Within PET-MAD-S 1.6 (machine-learned potential), Ta3VS10 in No. 6 (remark: doubtful: it relaxed to a cell whose proportions differ from the given one's by over 8%) is found to have an atomic volume of 28.2 Å^3/atom.

Within DFT (PBE), Sn2PbSiO8 in No. 5 is found to have a ρ_calc of 5.876 g/cm³, an average nearest-neighbor distance ⟨d_NN⟩ of 1.911 Å, a unit-cell edge length a of 5.949 Å, a lattice parameter b of 5.914 Å, a lattice parameter c of 9.651 Å and an angle β between the conventional lattice vectors a and c of 91.02 deg.

NaInBr4 in No. 156 (-1% uniaxial strain along [11-20]) was studied in PBE+D3(BJ), where its unit-cell edge length a equals 4.155 Å, its lattice parameter c equals 11.12 Å, its ρ_calc equals 4.602 g/cm³, its average nearest-neighbor distance ⟨d_NN⟩ equals 2.870 Å, its minimum distance from Br to its nearest neighbors equals 2.832 Å and its longest center-to-vertex distance in the Br coordination polyhedron equals 3.324 Å.

rutile HfO2 in No. 136 (+3% biaxial strain in the (001) plane, other dimensions held) was studied in HSE06@PBE, where its calculated E_gap equals 5.53 eV. In experiments on unstrained HfO2 (P21/c), the band gap is 5.9 eV.

Within PET-MAD-S 1.6 (machine-learned potential), SbAlP2 in No. 160 (remark: without LO-TO splitting) is found to have a highest Γ-point phonon frequency of 503 cm^-1.

Within hybrid DFT (HSE06), HfZr2S5Se in No. 156 is found to have a calculated E_gap of 1.04 eV.

Within PBE+D3(BJ), WMoS3Se in P3m1 (-1.2% uniaxial strain along [0001]) is found to have an atomic volume of 17.7 Å^3/atom.

Within WC, GeSiO4 in No. 109 (+2.25% uniaxial strain along [001]) is found to have an electron effective mass m* of 0.34 m_e.

Within MACE-MPA-0 (machine-learned potential), Hf2Ge in No. 140 (-2% biaxial strain in the (001) plane) is found to have an atomic volume of 18.9 Å^3/atom.

MgCdPb2O4 in No. 99 (at 6 GPa) was studied in HSE06@PBE, where its calculated E_gap equals 1.73 eV.

BrF3 in No. 36 (+0.5% biaxial strain in the (001) plane) was studied in PBE+D3, where its electron effective mass m* equals 1.52 m_e.

Si2GeO6 in No. 21 (-0.8% biaxial strain in the (001) plane) was studied in DFT (PBE), where its unit-cell edge length a equals 5.126 Å, its lattice parameter b equals 9.030 Å, its lattice parameter c equals 5.756 Å, its ρ_calc equals 2.803 g/cm³, its average nearest-neighbor distance ⟨d_NN⟩ equals 1.636 Å and its minimum distance from Ge to its nearest neighbors equals 1.742 Å.

Within PET-OMAD-S (machine-learned potential), Ga2NP in No. 166 is found to have a formation enthalpy of 0.08 eV/atom.

Within SevenNet-0 (machine-learned potential), MnCu3 in No. 65 (remark: not the ground state) is found to have a softest optical mode frequency at q = 0 (negative if unstable) of 67.48 cm^-1.

P-AuBr (-1% uniaxial strain along [100]) was studied in DFT-LDA, where its ΔE vs. the undeformed cell equals -0.151 meV atom⁻¹ and its uniaxial stress (+ tensile, − compressive) equals 0.134 GPa.

rock-salt BaSe was studied in DFT (r2SCAN), where its unit-cell edge length a equals 6.672 Å, its ρ_calc equals 4.836 g/cm³, its average nearest-neighbor distance ⟨d_NN⟩ equals 3.336 Å, its minimum distance from Ba to its nearest neighbors equals 3.336 Å and its longest center-to-vertex distance in the Ba coordination polyhedron equals 3.336 Å. In experiments on it, a = 6.6 Å and the density is 5.02 g/cm³ (cubic, 298 K).

Within DFT (PBEsol), zinc-blende SiGe (-1.6% biaxial strain in the (110) plane) is found to have a softest optical mode frequency at q = 0 (negative if unstable) of 412.2 cm^-1.

Within PET-OMat-S (machine-learned potential), VNbP2 in No. 156 (at 6 GPa) is found to have an atomic volume of 17.5 Å^3/atom.

Within DFT (PBEsol), Y2Sc3Al2N7 in R3m is found to have a unit-cell edge length a of 3.171 Å, a lattice parameter c of 54.25 Å, a ρ_calc of 4.900 g/cm³ and an average nearest-neighbor distance ⟨d_NN⟩ of 2.219 Å.

Within DFT (r2SCAN), an atomically thin sheet of Ti2Se3S (+1.5% biaxial strain in its plane) is found to have a ΔE vs. the undeformed cell of 4.532 meV atom⁻¹ and an average in-plane stress (tensile positive) of 1.629 N/m.

Within DFT (PBE), an atomically thin sheet of GaSe (-0.5% uniaxial strain along a shortest lattice vector) is found to have a ΔE vs. the undeformed cell of 0.210 meV atom⁻¹ and a 2D uniaxial stress σ (positive in tension) of -0.339 N/m.

TiMoCSn in Pmm2 was studied in DFT (PBE), where its formation enthalpy equals 0.76 eV/atom.

Within DFT (PBE), Li2Pd in R3m is found to have a calculated E_gap of 0.00 eV.

Within PBE+D3(BJ), BiSbSTe2 in No. 8 (-0.8% biaxial strain in the (100) plane) is found to have a longest center-to-vertex distance in the S coordination polyhedron of 3.055 Å and a lattice strain perpendicular to the (100) planes of 0.892 %.